In4GaN5 in R3m
functional: TM
volume: 15 Å3/atom

Ti6N in P-31m, No. 162, +1% (0001) biaxial strain
functional: GFN1-xTB (tight binding)
volume: 16 Å3/atom

AgZnVO4 in I-4, -0.8% biaxial strain in the (100) plane
functional: HISS
volume: 15 Å3/atom

BaAg2SiS2Te2 in C2, No. 5
functional: SevenNet-l3i5 (machine-learned potential)
volume: 28 Å3/atom

ordered Zr0.5Ti0.5SnSSe3 in Cm, No. 8
functional: r2SCAN+D3(BJ)
volume: 24 Å3/atom

Pb3CdSe4 in C2/m, No. 12
functional: GFN1-xTB (tight binding)
volume: 26 Å3/atom

Ta3Mo3Ge2Si in P-62m, No. 189
functional: DFT-PBEsol
volume: 15 Å3/atom

chalcopyrite silver gallium disulfide, uniaxially strained by +1.2% along [110]
functional: hybrid DFT (HSE06)
volume: 22 Å3/atom
experimental value: unstrained AgGaS2 (I-42d): volume 21.30 Å³/atom (diffraction)

InBrI2 in Cm
functional: HSE06+D3
volume: 45 Å3/atom

ZnAl2SnO6 in P-3m1, +2.4% biaxial strain in the (0001) plane
functional: vdW-DF2
volume: 12 Å3/atom

nickel diantimonide in Fm-3m, No. 225
functional: HSEsol
volume: 21 Å3/atom
experimental value: NiSb2 (Pnnm): volume 20.95 Å³/atom (diffraction)

Au3Si in Cmmm
functional: DFT-PBEsol
volume: 17 Å3/atom

Rh3As2 in P-3m1, No. 164
functional: hybrid DFT (HSE06)
volume: 15 Å3/atom

Zr8CuAgGa2 in P422, No. 89
functional: HISS
volume: 20 Å3/atom

In2AlBN4 in Amm2
functional: mBEEF
volume: 11 Å3/atom

Ge3Pb3C2 in R3m
functional: DFT (LDA)
volume: 20 Å3/atom

YZn2Ga2 in I4/mmm, No. 139
functional: hybrid DFT (HSE06)
volume: 18 Å3/atom

ordered In0.25Al0.75P in Cm, No. 8
functional: PBE0+SOC
volume: 22 Å3/atom

La2ScInO in P4/mmm
functional: hybrid DFT (HSE06)
volume: 24 Å3/atom

Ti2MoAl in P4/mmm, No. 123
functional: DFT (LDA)
volume: 15 Å3/atom

Mg3NbN3 in Cmcm
functional: LDA+SOC
volume: 13 Å3/atom

2H-ScCuO2 in P63/mmc
functional: mBEEF
volume: 13 Å3/atom
experimental value: volume 12.78 Å³/atom (200 K, diffraction)

Mg3ScS4 in Cmmm, No. 65
functional: PET-OMat-S (machine-learned potential)
volume: 18 Å3/atom

CrHfWN3 in P3m1, No. 156
functional: r2SCAN+rVV10
volume: 10 Å3/atom

ordered Si0.5Sn0.25Ge0.25 in Cc, No. 9
functional: r2SCAN+rVV10
volume: 24 Å3/atom

In3Al2P4N in Imm2
functional: DFT (r2SCAN)
volume: 21 Å3/atom

B5N2As3 in R3m, No. 160
functional: DFT-PBEsol
volume: 10 Å3/atom

Pb2SnSTe2 in P3m1, at 3 GPa
functional: DFT-PBEsol
volume: 28 Å3/atom

zinc silicon diarsenide in R3m, No. 160, -1% (11-20) biaxial strain
functional: hybrid DFT (HSE06)
volume: 22 Å3/atom

aluminum orthoniobate in F-43m, No. 216
functional: hybrid DFT (HSE06)
volume: 23 Å3/atom

Ba3Mg2Cu2As4 in P-3m1
functional: DFT (r2SCAN)
volume: 26 Å3/atom

Mo6GaSb in Pm-3, No. 200
functional: DFT-PBEsol
volume: 16 Å3/atom